{"compound": "intermetallic LaTi2CoPd", "space_group": "I4mm", "method": "vdW-DF-cx", "volume [Å³/atom]": 18.7}
{"compound": "zirconium trialuminide", "space_group": "P4/mmm", "expt.": "Al3Zr (I4/mmm): volume 17.28 Å³/atom (diffraction)", "method": "SCAN+rVV10", "volume [Å³/atom]": 17.8}
{"compound": "Li2CuBi", "space_group": "Cmcm", "method": "PET-MAD-S 1.6 (machine-learned potential)", "volume [Å³/atom]": 19.9}
{"compound": "YAsTe", "space_group": "P4/nmm", "system": "at 4.5 GPa", "method": "r²SCAN", "volume [Å³/atom]": 23.8}
{"compound": "InAl5N4As2", "space_group": "R3", "method": "PET-OMAD-S (machine-learned potential)", "volume [Å³/atom]": 15.9}
{"compound": "WV3N4", "space_group": "Cmm2", "method": "OFR2", "volume [Å³/atom]": 8.9}
{"compound": "intermetallic PbAu2ZnGa", "space_group": "P3m1", "method": "HSE06", "volume [Å³/atom]": 22.1}
{"compound": "AuCd4", "space_group": "I4/mmm", "method": "optB88-vdW", "volume [Å³/atom]": 21.4}
{"compound": "W2NiAl3", "space_group": "R-3m", "method": "PBEsol", "volume [Å³/atom]": 13.5}
{"compound": "magnesium zinc telluride (MgZnTe2)", "space_group": "P-4m2", "system": "3 + 3 superlattice", "method": "PET-OMAD-S (machine-learned potential)", "volume [Å³/atom]": 30.6}
{"compound": "WMoSe3Te", "space_group": "P3m1", "method": "r2SCAN+D3(BJ)", "volume [Å³/atom]": 21.6}
{"compound": "Cs2Li4Br3Cl3", "space_group": "I222", "method": "LDA", "volume [Å³/atom]": 25.2}